cubic Co2NiAl in Fm-3m, under uniaxial strain of -1.6% in the [111] direction
functional: PBEsol
orbital moment of the most magnetic element: 0.032 μB
energy relative to the unstrained cell: 3.799 meV/atom
uniaxial stress, positive in tension: -6.840 GPa

ordered Sb2S1.5Se1.5, sheet, biaxial strain ε_∥ = +4%
functional: PBEsol
hole mass (harmonic mean over directions): 0.402 m_e
energy relative to the unstrained cell: 12.61 meV/atom
mean in-plane stress, positive in tension: 1.315 N/m

AuSnBi in I4mm, on the lattice of AgSnBi
functional: N12-SX
computed band gap: 0.0 eV

hexagonal Ti5Ta in P-62m
functional: HSE06
bulk modulus: 138 GPa

monoclinic ordered RbAlSe1.5S0.5 in Pm
functional: PBEsol
energy of formation: -1.1 eV/atom

rhombohedral chromium trichloride
functional: MS2
largest spin moment on one atom: 2.871 μB
measured: ordered moment = 2.86 μB (single crystal, for Cr, 5.5 K, single-crystal neutron diffraction)

monoclinic CaTiGe2O7 in C2
functional: EV93
computed smallest direct gap: 3.361 eV

tetragonal K4SnPb3Br12 in I4/m
functional: HSE06
energy of formation: -1.4 eV/atom

SnMoS4, sheet
functional: optPBE-vdW
ionization energy: 6.0 eV

triclinic ordered Sn1.5Ge1.5Cl8 in P1, under uniaxial strain of +3% in the [100] direction
functional: LDA
hole mass (harmonic mean over directions): 1.263 m_e

tetragonal FeMoO4Cl in P4/nmm
functional: LDA
net moment: 0.0 μB/atom

trigonal cobalt metaphosphate in P-31m
functional: PBEsol
remark: not the ground state
shear modulus (Hill average): 111.5 GPa
Young's modulus (Hill average): 282.7 GPa
elastic constant C11: 498.4 GPa
elastic constant C12: 185.0 GPa
elastic constant C13: 81.31 GPa
elastic constant C33: 263.3 GPa

cubic caesium hexafluorosilicate in Fm-3m
functional: evGW0@PBEsol
computed band gap: 11.5 eV

tetragonal Ti2Cu3 in I4/mmm, shear strain of +1.5% between the [001] and [100] directions
functional: PBEsol
net moment: 0.2 μB/atom

trigonal LaCeCu2Si2 in P-3m1
functional: SevenNet-0 (machine-learned potential)
bulk modulus: 84 GPa

trigonal In2SiSTe2 in P3m1
functional: PET-MAD-S 1.6 (machine-learned potential)
bulk modulus: 32 GPa